DFT results

Formula, Symmetry, Case, Theory, Cell volume per atom [Å3/atom], lab value
2H-SiC, -, +0.8% uniaxial strain along [1-100], PET-OMat-S (machine-learned potential), 10.6, unstrained SiC (P63mc): volume 10.34 Å³/atom (diffraction)
ordered Ti0.5Zr0.5S2, "Cm, #8", -, HSE06+D3(BJ), 20.0, -
Sn3S2Se4, P3m1, -, rVV10, 25.9, -
RuPdZnGa, "F-43m, #216", -, MACE-MPA-0 (machine-learned potential), 14.1, -
Zr2Pd2LiAg, "Amm2, #38", -, r²SCAN, 17.6, -
Ta4V3, "P6/mmm, #191", -, PET-OMAD-S (machine-learned potential), 15.8, -
Li6InSn, "P-6m2, #187", -, MACE-MPA-0 (machine-learned potential), 19.0, -
GaBi3Se3Te3, "Pm, #6", -, rVV10, 31.6, -